DFT results

1. pseudocubic Si3P4 [P-43m, #215]: r2SCAN high-frequency dielectric constant ε∞ (r2SCAN) 11.55
2. Sr2ZnMoO6 [I4/m]: r2SCAN V/N 12 Å^3/atom; vs lab value: volume = 12.46 Å³/atom (diffraction)